First-principles data

Ni6Sb2O11 (P-1)
functional: r²SCAN+U
volume: 11.0 Å³ per atom

Rb2SbCl6 (P4/mmm)
functional: r²SCAN+D3
energy of formation: -1.64 eV per atom

γ-VH2 (Fm-3m), no spin
functional: r2SCAN meta-GGA
energy of formation: -0.24 eV per atom

NbHf2InO8 (P1)
functional: r²SCANh
energy of formation: -3.14 eV per atom

LaSiTe3 (R-3)
functional: r²SCAN+rVV10
density: 5.08 g/cm³
energy above competing phases: 92 meV/atom
cohesive energy: 4.23 eV/atom

PdK4P2Cl2 (Ima2)
functional: r²SCAN+rVV10
energy of formation: -1.31 eV per atom

Ba4CuO6 (I4/mmm)
functional: r2SCAN meta-GGA
energy of formation: -2.23 eV per atom

Hf2GeO6 (C2)
functional: GGA-PBE
density: 7.65 g/cm³
cohesive energy: 6.70 eV/atom

tetragonal double perovskite WZnSr2O6
functional: r2SCAN meta-GGA
volume: 12.5 Å³ per atom
expt.: WZnSr2O6 (Fm-3m): volume 12.59 Å³/atom (diffraction)

CsCrMo2O8 (P-3m1)
functional: r²SCAN+U
density: 3.74 g/cm³
energy above competing phases: -23 meV/atom

cubic perovskite CaRbH3
functional: GGA-PBE
volume: 18.7 Å³ per atom
expt.: volume 18.80 Å³/atom (diffraction)

FeSbO4 (Cm)
functional: r2SCAN meta-GGA
volume: 11.1 Å³ per atom